DFT results

BaSrZrGeO₆ in #216, neutral strontium-on-barium antisite defect (SrBa), 40-atom supercell by HSE06@PBE → calculated max. energy gap near E_F 5.991 eV, calculated occupied-unoccupied gap 5.991 eV
Cs₄SnS₄ in #215, nitrogen incorporated on the sulfur sublattice (NS), 1/16 substitution by WC → calculated max. energy gap near E_F 1.171 eV, calculated occupied-unoccupied gap 0.000 eV
ordered Mg₀.₅Zn₀.₅Te in #156, neutral magnesium vacancy (VMg), 36-atom supercell by DFT-PBEsol → calculated max. energy gap near E_F 1.188 eV, calculated occupied-unoccupied gap 0.000 eV
LiCuAl₁₀O₁₆ in #10, neutral interstitial fluorine (Fᵢ), 28-atom supercell by PBE+D4 (remark: doubtful: the run may have ended in a false, metastable or unconverged electronic or spin state) → calculated max. energy gap near E_F 2.991 eV, calculated occupied-unoccupied gap 0.000 eV
wurtzite cadmium telluride by AM05 → calculated max. energy gap near E_F 0.848 eV, calculated occupied-unoccupied gap 0.848 eV; vs observed: CdTe (P63mc): band gap 1.47 eV (film, UV-Vis absorption)
YScInN₃ in #156 by B3LYP → calculated max. energy gap near E_F 2.675 eV, calculated occupied-unoccupied gap 2.675 eV
tungsten disulfide in #194, iodine incorporated on the sulfur sublattice (IS), 1/16 substitution by PBE+D3(BJ) → calculated max. energy gap near E_F 0.546 eV, calculated occupied-unoccupied gap 0.000 eV; vs observed: undoped WS2 (2H, P63/mmc): band gap 1.3 eV (bulk)
Ga₂S₂Te in #109, neutral gallium self-interstitial (Gaᵢ), 30-atom supercell by DFT (r2SCAN) → calculated max. energy gap near E_F 0.893 eV, calculated occupied-unoccupied gap 0.000 eV
ordered Si₀.₅Ge₀.₅ in #166, -1% biaxial epitaxial strain on (0001), i.e. {111} referred to the cubic parent cell by DFT-PBEsol → calculated max. energy gap near E_F 0.251 eV, calculated occupied-unoccupied gap 0.251 eV; vs observed: Si0.5Ge0.5 (alloy, amorphous): optical gap 1.43 eV (film, hydrogenated a-Si,Ge:H, about 50 at.% Ge, magnetron sputtered, Tauc plot)
BiSbSeTe2 in Cm by PBE0 → calculated max. energy gap near E_F 1.037 eV, calculated occupied-unoccupied gap 1.037 eV
β-lead(II) oxide in #57, neutral lead vacancy (VPb), 32-atom supercell by HSE06@PBE → calculated max. energy gap near E_F 1.927 eV, calculated occupied-unoccupied gap 1.927 eV; vs observed: undoped PbO (orthorhombic, Pbcm): band gap 2.7 eV (indirect)
GaP in I-4m2, Zn substituting for Ga, under +2.4% of biaxial strain in the (001) plane, 1 in 16 by DFT (LDA) → calculated max. energy gap near E_F 1.061 eV, calculated occupied-unoccupied gap 0.000 eV; vs observed: undoped GaP (phase not stated): band gap 2.24 eV (indirect, fundamental absorption edge)
beta-germanium nitride by DFT-PBE → calculated max. energy gap near E_F 2.195 eV, calculated occupied-unoccupied gap 2.195 eV
CuFeHf2O6 in R3, neutral Hf interstitial, 40-atom cell by DFT-PBE → calculated max. energy gap near E_F 0.379 eV, calculated occupied-unoccupied gap 0.179 eV
Zn2InAl3O8 in Cm, Li substituting for Zn (site 2 of 2), 1 in 4 by PBE+D3(BJ) → calculated max. energy gap near E_F 2.613 eV, calculated occupied-unoccupied gap 0.000 eV
ordered Sb₂Se₀.₅Te₂.₅, neutral selenium-on-tellurium antisite defect (SeTe) (site 2 of 3) in a sheet, 20-atom supercell by HSE06@PBE → calculated max. energy gap near E_F 0.888 eV, calculated occupied-unoccupied gap 0.888 eV